We ran LDA on NaGaGeO4 (I-4) (remark: doubtful) and found that its m_h* (harmonic average over directions) is 2.598 m₀. We ran LDA on Ta (Im-3m, cubic) and found that its V/N is 17 Å3/atom. Experimentally, it has a volume of 18.01 Å³/atom (diffraction). We ran HSE06 on PtSiS3 (C2/m) and found that its theoretical minimum direct band gap is 2.838 eV and its m_h* (harmonic average over directions) is 0.949 m₀. We ran PET-OMat-S (machine-learned potential) on CdCl8HgPdRb2 (Cm, monoclinic) and found that its maximum phonon frequency at Γ (simulation cell) is 331.0 cm^-1.